Calculated properties

We ran vdW-DF-cx on GaInAsSb [#160] (remark: without LO-TO splitting) and found that its highest Γ-point phonon frequency is 239 cm⁻¹. When TaNbN2 [#187] (+2% biaxial strain in the (11-20) plane) is calculated with PBE, the (11-20) out-of-plane strain is -1.181 %. Experiment gives unstrained ZrMo2O8 (C2/c) a volume of 13.00 Å³/atom (diffraction). We ran PBE on β-zirconium molybdate (+1.5% biaxial strain in the (010) plane) and found that its atomic volume is 13.6 Å^3/atom. When HfTe2 (hafnium ditelluride) [#164] (+2.4% biaxial strain in the (0001) plane) is calculated with LDA, the calculated bandgap energy is 0.00 eV. Experimentally, Pt5Al3 (Ge3Rh5 type, Pbam) has a = 5.417, b = 10.704, c = 3.956 Å (powder XRD with LaB6 standard, on the paper's own axes). Experimentally, unstrained Pt5Al3 (Pbam) has a density of 15.342 g/cm³ (X-ray). When Pt5Al3 [#55] (+2.4% biaxial strain in the (001) plane) is calculated with PBEsol, the a-axis lattice constant is 5.540 Å, the lattice parameter b is 11.02 Å, the c is 3.846 Å, the ρ is 14.95 g/cm3, the average nearest-neighbor distance ⟨dNN⟩ is 2.588 Å and the shortest Pt nearest-neighbour distance is 2.552 Å. When WMo3Te8 [#44] (-2.4% uniaxial strain along [010]) is calculated with rev-vdW-DF2, the calculated bandgap energy is 0.60 eV. We ran LDA on NbMoSe3Te [#156] (-0.8% biaxial strain in the (0001) plane) and found that its atomic volume is 21.3 Å^3/atom. We ran GFN1-xTB (tight binding) on In5P4As [#8] and found that its G_VRH is 23.04 GPa, its E_VRH is 61.75 GPa, its ν_VRH is 0.340, its Vickers hardness (empirical model) is 3.479 GPa, its vL (polycrystal) is 4.461 km/s and its polycrystalline shear wave velocity is 2.196 km/s.